r2SCAN meta-GGA predicts that orthorhombic Mg1 Sb2 Sr2 [Cmc21, No. 36] (remark: without LO-TO splitting) has a top zone-centre optical mode of 253 1/cm.

HSE06 hybrid DFT predicts that InAl3Sb4 [P3m1] (+2% biaxial strain in the (11-20) plane) (remark: without LO-TO splitting) has a top zone-centre optical mode of 316 1/cm.

r2SCAN meta-GGA gives triclinic Ga2 In2 S3 Se2 Te1 [P1, No. 1] (remark: without LO-TO splitting) a top zone-centre optical mode of 383 1/cm.

PET-OMat-S (machine-learned potential) predicts that tetragonal Co1 Cu8 [I4/mmm, No. 139] (remark: without LO-TO splitting) has a top zone-centre optical mode of 230 1/cm.

PET-OMAD-S (machine-learned potential) predicts that tetragonal Ag2 Cu1 Mg1 [I4/mmm, No. 139] (-1.2% (110) biaxial strain) (remark: without LO-TO splitting) has a top zone-centre optical mode of 278 1/cm.

DFT (PBEsol) predicts that tetragonal Au4 In1 Ni1 [P4/mmm, No. 123] (at the lattice parameters of NiAu4Ag) (remark: without LO-TO splitting) has a top zone-centre optical mode of 233 1/cm.

MACE-MPA-0 (machine-learned potential) predicts that BaPb2SnTe4 [P4/mmm] (remark: without LO-TO splitting) has a top zone-centre optical mode of 123 1/cm.

PET-OMat-S (machine-learned potential) predicts that tetragonal Ba4 Hf3 O10 [I4/mmm, No. 139] (sheared by +1.5% between the [100] and [001] axes) (remark: without LO-TO splitting) has a top zone-centre optical mode of 682 1/cm.

DFT (PBEsol) gives corundum-type V2O3 [R-3c] (-2.4% biaxial strain in the (10-10) plane) (remark: doubtful; without LO-TO splitting) a top zone-centre optical mode of 662 1/cm.

As measured, BeSe (F-43m) has a highest zone-centre phonon of 501 cm⁻¹ (film, Raman scattering). DFT (PBEsol) predicts that B3 beryllium selenide (+0.5% (001) biaxial strain) (remark: without LO-TO splitting) has a top zone-centre optical mode of 505 1/cm.

MACE-MPA-0 (machine-learned potential) gives Nb2Pd3 [Immm] (remark: without LO-TO splitting) a top zone-centre optical mode of 178 1/cm.

HISS predicts that tetragonal Au1 Ir1 Ti4 [P4/mmm, No. 123] (remark: without LO-TO splitting) has a top zone-centre optical mode of 380 1/cm.

Experiment gives Co2MnGa (Fm-3m) a highest zone-centre phonon of 260 cm⁻¹ (film, room-temperature infrared reflectance and transmittance). DFT (PBEsol) gives Heusler Co2MnGa [Fm-3m] (+1.5% uniaxial strain along [111]) (remark: without LO-TO splitting) a top zone-centre optical mode of 271 1/cm.

r2SCAN meta-GGA predicts that tetragonal Br1 P1 Zn2 [I-42d, No. 122] (uniaxial [001] strain of -1.5%, laterally clamped) (remark: without LO-TO splitting) has a top zone-centre optical mode of 417 1/cm.

r2SCAN meta-GGA gives SrCuP [P-6m2] (remark: without LO-TO splitting) a top zone-centre optical mode of 263 1/cm.

HISS predicts that tetragonal Ag1 Ga2 Li1 S4 [I-42m, No. 121] (+1.2% (001) biaxial strain) (remark: without LO-TO splitting) has a top zone-centre optical mode of 391 1/cm.